DFT results

C<sub>26</sub>H<sub>28</sub>Cl<sub>2</sub>CuN<sub>4</sub>O<sub>8</sub> (P-1) by r²SCAN+rVV10 => volume 9.1 Å³/atom
YPd3Pt2 (R-3m) by DFT-r2SCAN => volume 16.4 Å³/atom
Sr<sub>2</sub>AgGa intermetallic (P4/mmm) by DFT-r2SCAN => volume 29.5 Å³/atom
LiCm<sub>2</sub>RuO<sub>6</sub> (P2<sub>1</sub>/c) by DFT-r2SCAN => volume 11.8 Å³/atom
La<sub>5</sub>Al<sub>4</sub> intermetallic (C2/m) by DFT-r2SCAN => volume 28.3 Å³/atom
Tl3La2US6 (C2/m) by r²SCAN+rVV10 => volume 28.3 Å³/atom
manganese nickel phosphide MnNiP (P2<sub>1</sub>/m) by DFT-r2SCAN => volume 12.0 Å³/atom
Nb<sub>2</sub>VFe intermetallic (P4/mmm) by DFT-r2SCAN => volume 14.9 Å³/atom
Mg2CuZn (P4/mmm) by DFT-r2SCAN => volume 16.2 Å³/atom
CuNiO<sub>7</sub>P<sub>2</sub> (P-1) by r²SCAN+U => volume 10.6 Å³/atom
Ca2As (Fm-3m) by r²SCAN+rVV10 => volume 27.9 Å³/atom
ClPoSb (P6<sub>3</sub>mc) by r²SCAN+rVV10 => volume 31.8 Å³/atom
La2NiGa4Sn2 (I4/mmm) by DFT-r2SCAN => volume 21.7 Å³/atom
tetragonal Pt₂TbSi₂ (I4/mmm) by DFT-r2SCAN => volume 17.1 Å³/atom
dysprosium rhodium silicide Dy<sub>2</sub>Rh<sub>3</sub>Si<sub>5</sub> (Ibam) by DFT-r2SCAN => volume 16.2 Å³/atom
BaYAuTe2S (Cmcm) by r²SCAN+rVV10 => volume 28.6 Å³/atom
Ni3AgO (Pm-3m) by DFT-r2SCAN => volume 11.3 Å³/atom
Ba2Fe2AlF11 (P32) by r²SCAN+U => volume 13.8 Å³/atom
K3H2Br3 (C2/m) by r²SCAN+rVV10 => volume 30.9 Å³/atom
strontium bismuth antimonide Sr<sub>8</sub>Bi<sub>5</sub>Sb (I-4) by r²SCAN+rVV10 => volume 36.5 Å³/atom
strontium oxide SrO (P6<sub>3</sub>/mmc) by DFT-r2SCAN => volume 16.9 Å³/atom; vs expt.: SrO (Fm-3m): volume = 17.01 Å³/atom (diffraction)
LaPPd<sub>2</sub>Sb (P4/nmm) by DFT-r2SCAN => volume 20.5 Å³/atom
V<sub>2</sub>Ir<sub>3</sub>Pt intermetallic (Cmmm) by DFT-r2SCAN => volume 14.0 Å³/atom
C<sub>6</sub>H<sub>5</sub>Cl<sub>2</sub>N (P2<sub>1</sub>/c) by r²SCAN+rVV10 => volume 11.3 Å³/atom; vs expt.: volume = 11.76 Å³/atom (120 K, diffraction)
Y<sub>2</sub>Au<sub>6</sub>In intermetallic (P-3m1) by DFT-r2SCAN => volume 21.1 Å³/atom
W2Fe5AlB2 (P4/mbm) by DFT-r2SCAN => volume 10.4 Å³/atom
Pt<sub>4</sub>Cu<sub>7</sub>Au intermetallic (P-3m1) by DFT-r2SCAN => volume 13.5 Å³/atom
CuNiPtO4 (Imma) by r²SCAN+U => volume 11.0 Å³/atom
C<sub>13</sub>H<sub>10</sub>Cl<sub>2</sub>O<sub>3</sub>S (P-1) by r²SCAN+rVV10 => volume 11.0 Å³/atom
thallium magnesium aluminum chloride TlMgAlCl<sub>6</sub> (P312) by r²SCAN+rVV10 => volume 26.6 Å³/atom
Cu<sub>11</sub>Al<sub>9</sub> intermetallic (P2/m) by DFT-r2SCAN => volume 13.5 Å³/atom
Pd<sub>6</sub>AuGa<sub>2</sub> intermetallic (Fmmm) by DFT-r2SCAN => volume 15.0 Å³/atom